Computed values

Formula  Symmetry  System  observed  Theory  Remark  Result
InAlPAs  P3m1  -  -  DFT (PBE)  -  V/N 24.8 Å3/atom
wurtzite boron phosphide  -  (10-10) face, 8.3 Å film  BP (F-43m): smallest direct gap = 4.25 eV (film, photo- and electroreflectance)  DFT (r2SCAN)  -  calculated min. direct gap 1.954 eV
HfGeSi2O8  C2  neutral oxygen vacancy defect (Vac_O) (3-fold site), 24-atom cell  -  DFT (PBE)  -  calculated largest energy gap near the Fermi level 2.828 eV; calculated energy gap between occupied and unoccupied states 2.828 eV
AuCuIn2O4 (gold copper indium oxide)  C2/m  (010) face, 8.3 Å film  -  PBE+D3(BJ)  doubtful: it includes the strain energy of another functional's geometry  surface energy γ 1.12 J m-2
WTiC2  P-6m2  (11-20) surface, 5.4 Å film  -  DFT (r2SCAN)  -  surface energy γ 2.39 J m-2
Ga6PAs2Sb3  Pm  neutral gallium vacancy defect (Vac_Ga) (site 5 of 6), 24-atom cell, from the pure elements  -  PW91  doubtful: it includes the strain energy of another functional's geometry  formation energy E_f 1.30 eV
Cu2HfP2 (copper hafnium phosphide)  P-3m1  (0001) face, 12.2 Å film  -  DFT (LDA)  -  electron work function 4.80 eV
CsRbSnCl6  F-43m  neutral Rb vacancy, 36-atom cell, from the pure elements  -  DFT (LDA)  doubtful  formation energy E_f 5.89 eV
WSSe  P-3m1  isolated sheet, 1 layer  -  PBE+D3(BJ)  doubtful  me* 0.64 m_e
PtTe (platinum telluride)  R-3m  neutral interstitial oxygen (O_i), 28-atom cell  -  DFT (PBEsol)  -  DOS within ~0.4 eV of EF 0.433 states/eV per atom
GaAl3As3Bi  R3m  (11-20) face, 6.2 Å film  -  DFT (PBEsol)  -  CBM depth below vacuum 4.76 eV
InGaSeTe  Cm  -  -  PBE+D3(BJ)  -  directionally averaged hole effective mass (harmonic mean) 0.151 m_e; modulus of rigidity (Hill average) 12.38 GPa; Hill-averaged Young's modulus 31.77 GPa; Poisson's ratio (Voigt–Reuss–Hill average) 0.283
intermetallic MgSc4CdAl2  R-3m  silver on the magnesium site (Ag_Mg), 1 in 4  -  DFT (r2SCAN)  -  DOS within ~0.4 eV of EF 0.663 states/eV per atom
PbSnTe3 (lead tin telluride)  R3m  -  -  DFT (PBE)  -  DOS within ~0.2 eV of EF 0.494 states/eV per atom; single-crystal elastic constant C11 49.78 GPa; single-crystal elastic constant C12 26.72 GPa; single-crystal elastic constant C13 22.71 GPa; single-crystal elastic constant C33 25.24 GPa; single-crystal elastic constant C44 -1.21 GPa
Ni2GeSi  Pmn21  (100) face, 10.1 Å film  -  DFT (PBEsol)  -  average nearest-neighbor distance ⟨dNN⟩ 2.278 Å; vertical distance between the film's topmost and bottommost nuclei 8.563 Å; shortest interatomic distance 2.224 Å
silver tetrafluoroaurate  I4/mcm  -  -  HSE06@PBE  -  calculated energy gap between occupied and unoccupied states 2.754 eV